{"formula": "Zn3TeS2", "sg": "I212121, orthorhombic", "xc": "PBEsol", "cell volume per atom [Å^3/atom]": 19.7}
{"formula": "rock-salt AgCl", "sg": "Fm-3m, cubic", "case": "-0.8% uniaxial strain parallel to [111]", "xc": "PET-OMAD-S (machine-learned potential)", "cell volume per atom [Å^3/atom]": 20.2, "measured": "unstrained AgCl (Fm-3m): volume 21.33 Å³/atom (diffraction)"}
{"formula": "NaAlSi", "sg": "P-6m2, hexagonal", "xc": "PET-MAD-S 1.6 (machine-learned potential)", "remark": "without LO-TO splitting", "ω_max(Γ) [1/cm]": 477}
{"formula": "LiS8", "sg": "P-1", "case": "at 1.5 GPa", "xc": "rVV10", "remark": "without LO-TO splitting", "ω_max(Γ) [1/cm]": 672}
{"formula": "BeCd4STe4", "sg": "Imm2, orthorhombic", "xc": "MACE-MPA-0 (machine-learned potential)", "ω_max(Γ) of the simulation cell [1/cm]": 415.6}
{"formula": "AlGeTe2", "sg": "R-3m, rhombohedral", "xc": "MACE-MPA-0 (machine-learned potential)", "isotropic shear modulus μ (Hill approximation) [GPa]": 29.20, "aggregate Young's modulus Y (VRH) [GPa]": 72.92, "C11 [GPa]": 80.50, "C12 [GPa]": 24.43, "C13 [GPa]": 36.45, "C33 [GPa]": 80.73}
{"formula": "Al2Ga3BP6", "sg": "Pmm2, orthorhombic", "xc": "PET-MAD-S 1.6 (machine-learned potential)", "formation energy [eV/atom]": -0.47}
{"formula": "Ag2Zn2In2Te3Se3", "sg": "P1, triclinic", "xc": "r2SCAN", "crystallographic density Dx [g cm⁻³]": 5.692, "average distance from each atom to its closest neighbor [angstrom]": 2.562, "lattice parameter along the a axis [angstrom]": 7.495, "unit-cell parameter b [angstrom]": 7.547, "unit-cell parameter c [angstrom]": 7.564, "average distance d_avg from Te to the 4 nearest atoms [angstrom]": 2.720}
{"formula": "ZnIn2SiO6", "sg": "R-3, rhombohedral", "xc": "PBEsol", "calculated band-gap energy [eV]": 1.75}
{"formula": "Mg2ZnO3", "sg": "P4/nmm, tetragonal", "case": "+3% uniaxial strain parallel to [100]", "xc": "r2SCAN", "cell volume per atom [Å^3/atom]": 9.6}
{"formula": "ZrSn3Te5Se3", "sg": "P1", "xc": "rVV10", "density of states within about 0.4 eV of the Fermi energy [states/eV per atom]": 0.535, "isotropic shear modulus μ (Hill approximation) [GPa]": 10.07, "aggregate Young's modulus Y (VRH) [GPa]": 27.28, "ω_max(Γ) of the simulation cell [1/cm]": 207.5, "mixing enthalpy with respect to P2/m ZrSn3Se8 and P2/m ZrSn3Te8 [meV per atom]": -13.76, "Poisson's ratio νH in the Hill approximation": 0.355}
{"formula": "ScLiS2", "sg": "P3m1, trigonal", "xc": "SOGGA", "remark": "doubtful: it includes the strain energy of another functional's geometry", "formation energy [eV/atom]": -1.73}
{"formula": "LiO8", "sg": "C2", "xc": "r2SCAN", "formation energy [eV/atom]": -0.20}
{"formula": "Ag3Co", "sg": "I4/mmm, tetragonal", "xc": "PBEsol", "remark": "not the ground state", "C12 [GPa]": 112.4, "C13 [GPa]": 115.9, "C33 [GPa]": 162.5, "C44 [GPa]": 62.99, "maximum local spin moment [Bohr magnetons]": 1.740, "Poisson's ratio νH in the Hill approximation": 0.357}
{"formula": "Sc2PbTiO6", "sg": "R3, rhombohedral", "case": "biaxially strained by +1.2% in the (0001) plane", "xc": "DD-r2SCANH", "calculated band-gap energy [eV]": 4.16}
{"formula": "Ni2Ge", "sg": "P63/mmc, hexagonal", "xc": "HISS", "density of states within about 0.2 eV of the Fermi energy [states/eV per atom]": 0.362}
{"formula": "InGaPAs", "sg": "Pmn21, orthorhombic", "xc": "HSE06", "calculated band-gap energy [eV]": 1.35}
{"formula": "Au4AgIn", "sg": "C2/m, monoclinic", "case": "+1.6% uniaxial strain parallel to [001]", "xc": "SCAN", "density of states within about 0.2 eV of the Fermi energy [states/eV per atom]": 0.308}
{"formula": "ZrSi2CGe2", "sg": "Imm2", "case": "-3% biaxial strain in the (100) plane", "xc": "PET-OMat-S (machine-learned potential)", "lowest optical-branch frequency at the BZ center (negative for an imaginary mode) [1/cm]": 50.77}
{"formula": "Mg4O3S", "sg": "I-42m, tetragonal", "case": "at p = 12 GPa", "xc": "PET-OMAD-S (machine-learned potential)", "cell volume per atom [Å^3/atom]": 11.6}
{"formula": "PdNb2S4Se2", "sg": "C2/m", "case": "-0.5% uniaxial strain along [010]", "xc": "vdW-DF-cx", "density of states within about 0.2 eV of the Fermi energy [states/eV per atom]": 0.171}
{"formula": "MnFeZn4", "sg": "P4/mmm, tetragonal", "xc": "PBEsol+DMFT", "highest long-lived on-site d-electron moment in the paramagnetic (PM) phase [Bohr magnetons]": 2.740, "largest instantaneous d-shell magnetic moment [Bohr magnetons]": 3.073}
{"formula": "CrPtS2", "sg": "R-3m, rhombohedral", "xc": "PBEsol+DMFT", "highest long-lived on-site d-electron moment in the paramagnetic (PM) phase [Bohr magnetons]": 0.957, "largest instantaneous d-shell magnetic moment [Bohr magnetons]": 2.122, "quasiparticle mass renormalization": 1.751}
{"formula": "Cs2Al2SeS3", "sg": "Pm, monoclinic", "xc": "rev-vdW-DF2", "remark": "doubtful", "directionally averaged hole effective mass (harmonic mean) [m_e]": 3.203}
{"formula": "Al3AsSb2", "sg": "I-4m2, tetragonal", "case": "biaxially strained by -1.2% in the (001) plane", "xc": "r2SCAN", "lattice parameter along the a axis [angstrom]": 4.205, "unit-cell parameter c [angstrom]": 18.23, "crystallographic density Dx [g cm⁻³]": 4.115, "average distance from each atom to its closest neighbor [angstrom]": 2.573, "shortest bond length from Sb to its first coordination sphere [angstrom]": 2.640, "longest center-to-vertex distance in the Sb coordination polyhedron [angstrom]": 2.640}
{"formula": "CdAs2", "sg": "I4122, tetragonal", "case": "biaxially strained by -3% in the (110) plane", "xc": "r2SCAN", "strain energy [meV per atom]": 16.45, "⟨σ∥⟩ (tension positive) [GPa]": -3.641}
{"formula": "SnSi4Ge5", "sg": "R3m, rhombohedral", "xc": "r2SCAN", "calculated minimum direct band gap [eV]": 0.207}
{"formula": "Ta2VC3", "sg": "P4/nmm", "case": "on the lattice of Ta2NbC3", "xc": "HSE06", "density of states within about 0.4 eV of the Fermi energy [states/eV per atom]": 0.328}
{"formula": "GaBP2", "sg": "P-4m2", "case": "+0.5% uniaxial strain along [001]", "xc": "HSE06", "calculated minimum direct band gap [eV]": 1.531}
{"formula": "CdTl4Sb4S", "sg": "R3m, rhombohedral", "xc": "HSE06", "cell volume per atom [Å^3/atom]": 34.9}
{"formula": "HfNiSi2", "sg": "Pmn21", "xc": "PET-OMat-S (machine-learned potential)", "lowest optical-branch frequency at the BZ center (negative for an imaginary mode) [1/cm]": 78.79}
{"formula": "MoSiSb", "sg": "P4/nmm, tetragonal", "xc": "HSE06", "density of states within about 0.2 eV of the Fermi energy [states/eV per atom]": 0.490}